* lanthanum copper tin sulfide (LaCuSnS3) (P21/m), ε_biax = -2% in the (001) plane: r2SCAN meta-GGA (remark: doubtful: it relaxed to a cell whose proportions differ from the given one's by over 8%; without LO-TO splitting) highest-frequency Γ mode without LO–TO splitting 298 1/cm
* scandium indium gallium nitride (Sc3In3GaN7) (R3m), biaxially strained by +1% in the (0001) plane, cell otherwise fixed: DFT (PBEsol) lowest optical-branch frequency at the BZ center (negative for an imaginary mode) 63.29 1/cm
* Bi8Te9S3 (Pm): r2SCAN+D3(BJ) theoretical density 7.244 g/cc, mean nearest-neighbour distance 2.853 Å, lattice parameter a 11.93 Å, cell parameter along the b axis 4.257 Å, c-axis lattice parameter 13.17 Å, cell angle beta (conventional cell) 90.56 degrees
* intermetallic VRh2Ga (Fm-3m): DFT (PBEsol) (remark: without LO-TO splitting) highest-frequency Γ mode without LO–TO splitting 209 1/cm
* ordered NbGa0.5Al1.5 (R-3m), at 3 gigapascals: BEEF-vdW V/N 16 Å³ per atom
* tin telluride (SnTe3) (P4/mmm): HSE06 hybrid DFT (remark: doubtful: the k-mesh, or the interpolation on it, may be too coarse) density of electronic states g(E) within roughly 0.2 eV on either side of the Fermi level 0.376 states/eV per atom, ⟨vF⟩ 12.89 10⁵ m/s
* Ga2Se2Te (I41md), uniaxial strain ∥ [001]: +0.5%: r2SCAN-L V/N 29 Å³ per atom; vs experiment: unstrained Ga2Se2Te (I41md): volume = 28.26 Å³/atom (diffraction)
* radium barium selenide (RaBaSe2) (R-3m): DD-r2SCANH theoretical bandgap 3.6 eV
* intermetallic Ni4AuSn3 (P4/mmm): rev-vdW-DF2 (remark: doubtful: it includes the strain energy of another functional's geometry) heat of formation -0.1 eV atom⁻¹
* SnSi5 (I-4m2), +1.2% uniaxial strain along [110]: DFT (PBEsol) (remark: without LO-TO splitting) highest-frequency Γ mode without LO–TO splitting 473 1/cm
* K2Mg2Si2O7 (P-31m): LAK (remark: doubtful: it includes the strain energy of another functional's geometry) heat of formation -2.9 eV atom⁻¹
* TlSbTeO6 (P312), -2% biaxial strain in the (0001) plane: DFT (PBEsol) static dielectric constant 11
* intermetallic Ti2NbAl5 (Pmmm): DFT (PBEsol) (remark: without LO-TO splitting) highest-frequency Γ mode without LO–TO splitting 361 1/cm
* ordered HgS0.25Te0.75 (P3m1): optB88-vdW V/N 35 Å³ per atom
* HgAlSF (P3m1): DFT-LDA theoretical Eg (direct) 1.718 eV
* potassium cadmium aluminum sulfide (KCd2AlS4) (I-42m): DFT (PBEsol) (remark: without LO-TO splitting) highest-frequency Γ mode without LO–TO splitting 450 1/cm
* Cu2SnSiO6 (Pmm2): HSE06+D3(BJ) (remark: not the ground state) V/N 12 Å³ per atom
* AuNCO (R-3), at 4 GPa: r2SCAN meta-GGA V/N 16 Å³ per atom
* scandium gallium aluminum nitride (ScGaAl2N4) (Cmmm), at 16 gigapascals: DFT (PBEsol) theoretical bandgap 2.0 eV
* Ag3AuSe2 (R32), -2% uniaxial strain along [11-20]: DFT (PBEsol) (remark: without LO-TO splitting) highest-frequency Γ mode without LO–TO splitting 199 1/cm
* cesium lithium magnesium sulfide (CsLiMgS2) (I-4m2): MACE-MPA-0+D3(BJ) (machine-learned potential) heat of formation -1.5 eV atom⁻¹
* enargite Cu3AsS4, ε_biax = +0.5% in the (100) plane: DFT (PBEsol) (remark: without LO-TO splitting) highest-frequency Γ mode without LO–TO splitting 341 1/cm
* yttrium fluoroselenide (Pnma): SG4 (remark: doubtful: it includes the strain energy of another functional's geometry) heat of formation -2.8 eV atom⁻¹
* CdI2-type hafnium disulfide, at 4 gigapascals: HSE06+D3 relative volume change -10.34 %
* RbKF2 (Fm-3m): SOGGA lowest optical-branch frequency at the BZ center (negative for an imaginary mode) 126.1 1/cm
* Zr2P2O (C2/m): HSE06 hybrid DFT density of electronic states g(E) within roughly 0.2 eV on either side of the Fermi level 0.105 states/eV per atom
* cesium thallium iodide (CsTl2I3) (P-3m1): WC conduction-band effective mass 0.38 mₑ
* sodium lithium indium bromide (Na2LiInBr6) (R3): r2SCAN+D3(BJ)-ATM ⟨ε∞⟩ 3.065, isotropically averaged refractive index n(λ → ∞) 1.751, extraordinary minus ordinary refractive index -0.074
* cadmium lead oxide (CdPbO3) (R-3), at the lattice parameters of CdSnO3: r2SCAN meta-GGA lowest optical-branch frequency at the BZ center (negative for an imaginary mode) 92.72 1/cm
* Hf3SnO8 (I-42m), +1.2% biaxial strain in the (001) plane: PET-OMat-S (machine-learned potential) strain energy 5.023 meV per atom, ⟨σ∥⟩ (tension positive) 5.790 GPa
* VPt3 (Fmmm): AM05 density of electronic states g(E) within roughly 0.4 eV on either side of the Fermi level 0.982 states/eV per atom, spin polarization near EF 17.39 %, largest local spin magnetic moment μ_spin 0.532 μB; vs experiment: VPt3 (phase not stated): ordered moment = 1 μB (for V, 1.7 K, atomically ordered)
* LaTeCl (P63mc): rev-vdW-DF2 (remark: doubtful) conduction-band effective mass 1.38 mₑ